Calculated properties

## Sn₃Ni₄Sb (C2/m)
PBEsol+DMFT results
computed energy gap: 0.00 eV

## ZnCu₃Ni₄ (I4/mmm), -2.4% biaxial strain in the (100) plane
WC results
computed energy gap: 0.00 eV

## GaAl₂P₂As (I4mm), +1.5% biaxial strain in the (110) plane
HSE03 results
computed energy gap: 0.00 eV

## Hf5Zr3N8 (P2/m)
r2SCAN meta-GGA results
computed energy gap: 0.00 eV

## kyanite (Al₂SiO₅), -2.4% uniaxial strain along [100], other dimensions held
PBE0@PBE results
computed energy gap: 8.73 eV
experiment: unstrained Al2SiO5 (kyanite, P-1): band gap = 9.4 eV (300 K, normal-incidence specular reflectance)

## Ca₄H₆BrCl (C2/m), +1.5% uniaxial strain along [010]
B3PW91 results
computed energy gap: 3.04 eV

## Ni₂Co₂RuSi₁₀ (R3m), at 12 GPa
MS-B86bl results
computed energy gap: 0.00 eV

## C₆H₆BIO₂ (P1̄), at 1 GPa
rVV10 results
computed energy gap: 2.92 eV

## Ru8Ga (I4/mmm), on the lattice of Co8Ga
GAM results
computed energy gap: 0.00 eV

## BiHfLaO₆ (P312)
HSE06 hybrid DFT results
computed energy gap: 3.59 eV

## Bi₃Ni₂MnS₆ (C2/m)
PBEsol+DMFT results
computed energy gap: 0.00 eV

## Al₇Ni (I4/mmm)
r2SCAN meta-GGA results
computed energy gap: 0.00 eV

## Co2CuIn4 (C2/m), on the lattice of Co2CuAl4
r2SCAN meta-GGA results
computed energy gap: 0.00 eV

## SnWSr₄O₈ (P4/mmm), +1.5% uniaxial strain along [100]
DFT-LDA results
computed energy gap: 0.00 eV

## Ga₄NAs₂P (R3m)
DFT (PBEsol) results
computed energy gap: 0.00 eV

## PtMoSe₃Te (Cm), at 1.5 GPa
HSE06 hybrid DFT results
computed energy gap: 0.00 eV

## FeBr3 (R-3)
HSE06 hybrid DFT results
remark: not the ground state
computed energy gap: 2.19 eV

## beta-indium monoselenide, +3.38% shear strain between [11-20] and [1-100]
DFT-LDA results
computed energy gap: 0.24 eV
experiment: unstrained InSe (P63/mmc): band gap = 1.34 eV (12 K, photoluminescence)

## Sn₂Cd₂La₃ (Immm)
DFT (PBEsol) results
computed energy gap: 0.00 eV

## Cd₆Hg₂S₇Se (P3m1), on the lattice of Pb2Cd6S7Se
HSE06 hybrid DFT results
computed energy gap: 0.99 eV

## Nb₂C (diniobium carbide) (P3̄m1), +0.75% biaxial strain in the (10-10) plane
r2SCAN meta-GGA results
computed energy gap: 0.00 eV
experiment: unstrained NbC0.5 (alloy, orthorhombic): band gap = 0 eV (a metal, no gap)

## ReMoS₂Te₂ (Imm2), +0.8% biaxial strain in the (001) plane
r2SCAN meta-GGA results
computed energy gap: 0.00 eV

## Bi3S3O2 (I4/mmm), at 1 GPa
DFT-LDA results
computed energy gap: 0.26 eV

## WTiSe₄ (P2/m), on the lattice of HfWSe4
SG4 results
computed energy gap: 0.00 eV

## SnBa₅ (P4/mmm), on the lattice of Ba5Ga
HSE06 hybrid DFT results
computed energy gap: 0.00 eV

## InGeBi (Cm)
optB86b-vdW results
computed energy gap: 0.00 eV

## bismuthinite (bismuth sulfide), at 2 GPa
B3PW91 results
computed energy gap: 2.27 eV
experiment: Bi2S3 (Pnma) at ambient pressure: band gap = 1.33 eV

## InB₂As₃ (P6₃/m)
SOGGA results
computed energy gap: 0.00 eV

## GeSe₂ (germanium diselenide) (I4̄2d)
GW (G0W0@HSE06) results
computed energy gap: 3.30 eV
experiment: GeSe2 (amorphous): optical gap = 2.2 eV (optical absorption)

## HgGe₃C₂ (P3m1), on the lattice of PbGe3C2
HSE06 hybrid DFT results
computed energy gap: 0.00 eV

## Mn6GaGe (P4/mmm), -2% biaxial strain in the (100) plane
HSE06 hybrid DFT results
computed energy gap: 0.00 eV

## Zr₂Al₂Se₃S₃ (Pm), on the lattice of Sc2Zr2Se3S3
HSE06 hybrid DFT results
computed energy gap: 0.00 eV